DFT results

Li2InNiF8 (Cmmm, orthorhombic), at 6 GPa by TASK => highest spin magnetic moment among all atomic sites 2.213 Bohr magnetons
ZrRuCoAl (F-43m, cubic), in the ZrRuCoGa lattice by r²SCAN => highest spin magnetic moment among all atomic sites 0.060 Bohr magnetons, Poisson's ratio (Voigt–Reuss–Hill average) 0.267, longitudinal wave velocity of the polycrystalline aggregate 6.521 km s⁻¹, v_t (polycrystal) 3.678 km s⁻¹, elastic-constant Debye temperature T_D 499.4 K
lanthanum ferrite (P4mm, tetragonal) by r2SCAN+rVV10 => highest spin magnetic moment among all atomic sites 3.912 Bohr magnetons, median optical transition energy 5.624 eV [experiment: LaFeO3 (Pnma): ordered moment = 4.65 μB (for Fe, 43 K, neutron powder diffraction)]
Ag2MnSiS4 (I-42m, tetragonal), spiral magnetic structure, 120° turn angle by LDA => highest spin magnetic moment among all atomic sites 4.257 Bohr magnetons, ΔE vs. the calculation with initially parallel spins -24.16 meV per Mn atom
C8H5NiS5 (P2_1, monoclinic), at 3 GPa by r2SCAN+rVV10 => highest spin magnetic moment among all atomic sites 0.452 Bohr magnetons
V2Pt2Se7Te (P3m1, trigonal), spins antiparallel between neighbouring (10-10) planes by N12-SX => highest spin magnetic moment among all atomic sites 1.431 Bohr magnetons
neptunium trichloride (P6_3/m, hexagonal), under uniaxial strain of +1% in the [0001] direction by HSE06 => highest spin magnetic moment among all atomic sites 3.949 Bohr magnetons
TlCrF6 (R-3, rhombohedral), +1.5% biaxial strain in (0001), no Poisson relaxation by HSE06 => highest spin magnetic moment among all atomic sites 2.565 Bohr magnetons
Rb2MnCl6 (Fm-3m, cubic), up-up-down-down antiferromagnetic order by LDA => highest spin magnetic moment among all atomic sites 2.686 Bohr magnetons, ΔE vs. the calculation with initially parallel spins -11.15 meV per Mn atom
BaMnO2 (P3_121, trigonal) by HSE06 => highest spin magnetic moment among all atomic sites 4.442 Bohr magnetons
SrOsF6 (R-3m) by SCAN+rVV10 => highest spin magnetic moment among all atomic sites 1.613 Bohr magnetons
C8H28F6N2O4V2 (P-1, triclinic), at 0.5 GPa by DD-r2SCANH => highest spin magnetic moment among all atomic sites 1.101 Bohr magnetons
Ba2VO3 (C2/m, monoclinic) by AM05 => highest spin magnetic moment among all atomic sites 2.275 Bohr magnetons
alpha-oxygen, -4.5% biaxial strain in (100), no Poisson relaxation by rVV10+SOC => highest spin magnetic moment among all atomic sites 0.809 Bohr magnetons, maximum on-site orbital magnetic moment (absolute value) 0.001 Bohr magnetons
Sr2MnBr6 (R-3), on the lattice of Ca2MnBr6 by r2SCAN+rVV10 => highest spin magnetic moment among all atomic sites 4.492 Bohr magnetons
plutonium trichloride (P6_3/mmc, hexagonal) by LDA+U => highest spin magnetic moment among all atomic sites 4.737 Bohr magnetons